With PET-OMat-S (machine-learned potential), we obtain for Pt3CoGe4 (Pm) a lowest optical phonon frequency at Γ (imaginary shown as negative) of 59.36 1/cm.

Calculations on U₄Te₃O₄ (I4/mmm, tetragonal) (+4.5% [001] uniaxial strain) with PBEsol yield a strain averaged over the two transverse directions of -1.122 %.

With HSE06, we obtain for Ti₂WZr₂C₅ (R3̄m, rhombohedral) (pressure: 16 GPa) a volume of 11 Å^3/atom.

Calculations on AlTaO₄ (aluminium tantalate) (P2₁/c, monoclinic) with PBEsol yield a volume of 10 Å^3/atom. Experiment gives AlTaO4 (C2/m) a volume of 11.73 Å³/atom (diffraction).